Calculated properties

* hexagonal Na3Sb in P63/mmc, external pressure of 0.5 GPa: r2SCAN volume 28.3 Å^3/atom; vs expt.: Na3Sb (P63/mmc) at ambient pressure: volume 29.48 Å³/atom (diffraction)